First-principles data

Q: What does r2SCAN+rVV10 give for C3 Ge1 Pb4 (P3m1)?
A: The electronic DOS in a window of about ±0.2 eV centered on the Fermi energy is 0.292 states/eV per atom.

Task: estimate the PET-OMAD-S (machine-learned potential) result for spinel ZnCo2S4 (+2.4% (110) biaxial strain, out-of-plane dimension fixed).
Answer: E_strained − E_unstrained 13.46 meV/atom and mean biaxial stress (tension positive) 5.624 GPa

Q: What does optB88-vdW give for rock-salt ZrN (Fm-3m) (uniaxially strained by +1.5% along [001])?
A: The electronic DOS in a window of about ±0.2 eV centered on the Fermi energy is 0.344 states/eV per atom, the average Fermi velocity is 9.912 10⁵ m/s, the E_strained − E_unstrained is 4.133 meV/atom and the uniaxial stress σ (positive in tension) is 6.880 GPa.

Q: What does LDA give for Ni2 Pt3 Ru5 (P2/m)?
A: The mean atomic volume is 13.1 Å³ per atom.

Task: estimate the r2SCAN result for Hf1 O6 Sn1 Sr2 (P4/m).
Answer: calculated energy band gap 4.29 eV

Task: estimate the optB88-vdW result for Ge1 O2 Sn1 Sr6 (Pmma) (Pmma configuration, 67% heteroatomic pairs) (remark: doubtful: it includes the strain energy of another functional's geometry).
Answer: E_form -1.80 eV per atom

Task: estimate the PET-OMAD-S+D3(BJ) (machine-learned potential) result for Cd2 Mg1 Se4 Zn1 (I-4).
Answer: mean atomic volume 25.2 Å³ per atom

Q: What does optB88-vdW give for monoclinic HfO2 (sheared by +3.6% between the [001] and [010] axes)?
A: The calculated smallest direct gap is 4.161 eV.
Measurements on unstrained HfO2 (monoclinic, P21/c) find a smallest direct gap of 5.61 eV (powder, 300 K, diffuse reflectance).

Task: estimate the r2SCAN result for Hf1 N1 (P6_3/mmc) (uniaxially strained by +3.6% along [0001]) (remark: doubtful).
Answer: average Fermi velocity 5.155 10⁵ m/s

Q: What does r2SCAN+rVV10 give for Li12 Mn4 O11 S1 (Amm2) (remark: not the ground state)?
A: The E_form is -1.99 eV per atom.

Task: estimate the SevenNet-0 (machine-learned potential) result for Ge1 Pt1 Ru1 Si1 (Pmn2_1).
Answer: E_form -0.57 eV per atom

Task: estimate the PBEsol result for Co1 La2 Mn1 Si2 (P-4m2) (ε = +3.6% along [110], all other strain components zero).
Answer: electronic DOS in a window of about ±0.2 eV centered on the Fermi energy 0.895 states/eV per atom and E_strained − E_unstrained 15.04 meV/atom

Task: estimate the PET-OMat-S (machine-learned potential) result for LaMnSi2 (Cmcm) (-1% biaxial strain in the (100) plane).
Answer: mean atomic volume 18.3 Å³ per atom
Experiment gives unstrained LaMnSi2 (Cmcm) a volume of 18.86 Å³/atom (293 K, diffraction).

Q: What does PBE give for Br6 Co1 Mn1 Tl2 (P-3m1)?
A: The electronic DOS in a window of about ±0.2 eV centered on the Fermi energy is 0.709 states/eV per atom and the max. atomic spin moment ms is 4.230 Bohr magnetons.

Task: estimate the HSE06@PBE result for O2 Pb1 Zn1 (P4mm).
Answer: calculated energy band gap 2.98 eV

Q: What does PBEsol give for ilmenite-type LiNbO3?
A: The E_form is -2.63 eV per atom.
In experiments on LiNbO3 (rhombohedral, R3c), the formation enthalpy is -1342 kJ/mol (powder, 298 K, oxide melt solution calorimetry with thermochemical cycle).

Task: estimate the WC+SOC result for body-centered tetragonal Sn (I4/mmm) (uniaxially strained by -1.2% along [100]).
Answer: electronic DOS in a window of about ±0.2 eV centered on the Fermi energy 0.558 states/eV per atom and average Fermi velocity 14.51 10⁵ m/s

Task: estimate the PBE result for spinel ZnIn2O4 (Fd-3m) (uniaxially strained by +2% along [111]).
Answer: E_strained − E_unstrained 2.762 meV/atom and uniaxial stress σ (positive in tension) 3.530 GPa

Q: What does PBE give for Hf1 O6 Sr2 Ti1 (Pmm2) (remark: doubtful: it includes the strain energy of another functional's geometry)?
A: The E_form is -3.42 eV per atom.

Q: What does PBE give for ordered Cd0.5Zn0.5O (P-4m2)?
A: The mean atomic volume is 14.4 Å³ per atom.

Q: What does PBE give for Nb3Sb (Pm-3n) (-0.8% uniaxial strain along [001])?
A: The mean atomic volume is 18.4 Å³ per atom.
When unstrained Nb3Sb (Pm-3n) is measured, the volume is 18.24 Å³/atom (diffraction).

Q: What does r2SCAN give for O2 Ti1 (R-3m)?
A: The crystallographic density Dx is 1.815 g/cc, the average nearest-neighbor distance ⟨dNN⟩ is 1.810 angstrom, the a is 5.911 angstrom, the lattice parameter c is 14.48 angstrom and the avg. NN distance at the Ti site (4 neighbors) is 1.810 angstrom.
Experimentally, O2 Ti1 (phase not stated) has a density of 4.1 g/cm³.

Task: estimate the r2SCAN result for Ba3 C2 O12 V3 (P-62m).
Answer: net magnetization 0.25 μB/atom

Task: estimate the WC result for a free-standing 2D crystal of ordered In0.5Ga0.5Se (remark: doubtful).
Answer: mh* (harmonic average over directions) 2.913 mₑ

Q: What does r2SCAN give for Co1 F5 Pb1 (P2_1/c)?
A: The max. atomic spin moment ms is 3.200 Bohr magnetons.

Q: What does HSE06+D3(BJ)-ATM give for TiSiO4 (C2) (-1% biaxial strain in the (001) plane)?
A: The calculated smallest direct gap is 5.799 eV.

Q: What does non-SCC DFTB (tight binding) give for low cristobalite (SiO2) (uniaxially strained by +1% along [110])?
A: The E_strained − E_unstrained is 0.265 meV/atom and the uniaxial stress σ (positive in tension) is 0.638 GPa.

Task: estimate the LDA result for As2 B3 N6 Sc1 (P3m1) (cell parameters taken from As2AlB3N6).
Answer: electronic DOS in a window of about ±0.4 eV centered on the Fermi energy 0.244 states/eV per atom

Task: estimate the B3LYP result for K2 N6 Ni1 O12 Sr1 (Fm-3).
Answer: net magnetization 0.09 μB/atom

Q: What does PBE give for O4 Te1 Ti1 (Cmmm) (cell parameters taken from HfTeO4)?
A: The average nearest-neighbor distance ⟨dNN⟩ is 2.083 angstrom and the avg. NN distance at the Ti site (6 neighbors) is 2.065 angstrom.

Q: What does PBEsol give for Au4NBr (I-4m2)?
A: The electronic DOS in a window of about ±0.2 eV centered on the Fermi energy is 0.196 states/eV per atom.

Q: What does PBE+D3(BJ) give for In4 S1 Se2 Te1 (P3m1) (remark: without LO-TO splitting)?
A: The highest-frequency Γ mode without LO–TO splitting is 244 1/cm.